When Au2SrSb2 (space group P4/nmm, No. 129) is calculated with r2SCAN+rVV10, the ε′(633 nm) is 5.5 and the imaginary dielectric function ε_2(633 nm) is 16. When FeNiSi2O6 (space group C2/c, No. 15) is calculated with r2SCAN+U, the nearest-neighbour Si–O distance is 1.60 Å, the nearest-neighbour Fe–O distance is 2.00 Å and the nearest-neighbour Ni–O distance is 2.03 Å. We ran DFT (r2SCAN) on Er3PrNa4S8 (space group R-3m, No. 166) and found that its atomic volume is 23 Å³/atom. We ran DFT (r2SCAN) on Y3UN4 (space group I4/mmm) and found that its nearest-neighbour U–N distance is 2.31 Å and its nearest-neighbour Y–N distance is 2.43 Å. When GaIn3Y4 (space group P4/mmm, No. 123) is calculated with DFT (r2SCAN), the imaginary part of the dielectric constant due to interband transitions at 0.5 eV is 19, the imaginary part of the dielectric constant due to interband transitions at 0.75 eV is 33, the imaginary part of the dielectric constant due to interband transitions at 1 eV is 31, the imaginary part of the dielectric constant due to interband transitions at 1.25 eV is 42, the imaginary part of the dielectric constant due to interband transitions at 1.5 eV is 33 and the imaginary part of the dielectric constant due to interband transitions at 2 eV is 26. We ran DFT (r2SCAN) on Sn4AuRh3Ca2 (space group P-4m2, No. 115) and found that its Ca-3d N(E_F) per eV per Ca atom is 0.42, its Rh-4d N(E_F) per eV per Rh atom is 0.69, its Au-5d N(E_F) per eV per Au atom is 0.13, its Sn-5s N(E_F) per eV per Sn atom is 0.055 and its Sn-5p N(E_F) per eV per Sn atom is 0.51. We ran r2SCAN+rVV10 shifted to the HSE06 gap on HoTbO2Br2 (space group P4mm, No. 99) (remark: 4f levels left out) and found that its direct optical absorption onset E_onset at 1 μm⁻¹ is 6.06 eV, its calculated onset–gap separation (E_onset − E_gap) is 0.49 eV, its direct optical absorption onset E_onset at 10 μm⁻¹ is 6.50 eV, its α_dir(589 nm) is 0.00 per μm and its ideal solar cell efficiency η (thickness L = 0.5 μm, direct absorption) is 0.0 %. When K3YBi2Te6 (space group C2/m) is calculated with r2SCAN+rVV10, the number of electrons in occupied 5s states per Te atom is 1.8, the VBM-referenced center of mass of the occupied Te 5s partial DOS is -9.84 eV, the number of electrons in occupied 5p states per Te atom is 4.8 and the VBM-referenced center of mass of the occupied Te 5p partial DOS is -1.34 eV. When α-disodium carbonate is calculated with DFT (r2SCAN), the ∂E_g/∂p is 92.0 meV/GPa, the calculated band gap volume deformation potential is -4.17 eV, the calculated direct-gap volume deformation potential a_V is -4.17 eV and the bulk modulus B is 45.3 GPa. Experiment gives Na2CO3 (C2/m) a bulk modulus of 41 GPa (single crystal, 295 K, single-crystal X-ray diffraction in a diamond anvil cell). We ran DFT (r2SCAN) on Ti4SiBi2 (space group I4/mcm) and found that its magnetization M is 0.0 μB per atom. When AlRhSc2 (space group P4/mmm, No. 123) is calculated with DFT (r2SCAN), the average interband dielectric loss factor ε″ over the 800–2500 nm band is 27. When Rh3Ho2Ge5 (space group Ibam, No. 72) is calculated with DFT (r2SCAN), the formation enthalpy is -0.8 eV/atom. When Rh2NiCo (space group P4/mmm, No. 123) is calculated with DFT (r2SCAN), the calculated energy band gap is 0.0 eV. We ran DFT (r2SCAN) on ThGeO4 (space group I41/a) and found that its m_h* (ab plane) is 2.8 m0 and its effective hole mass along the crystallographic c axis is 4.7 m0. When MoScB2 (space group Amm2, No. 38) is calculated with DFT (r2SCAN), the reflectance at 450 nm is 44 %, the reflectance at 550 nm is 45 %, the reflectance at 633 nm is 48 % and the reflectance at 650 nm is 49 %. When NiCaP2O7 (space group P-1, No. 2) is calculated with r2SCAN+U, the second-order elastic constant C44 is 40.6 GPa, the second-order elastic constant C55 is 22.3 GPa, the second-order elastic constant C66 is 54.2 GPa, the second-order elastic constant C14 is 6.2 GPa, the second-order elastic constant C15 is -3.6 GPa and the second-order elastic constant C16 is 0.6 GPa.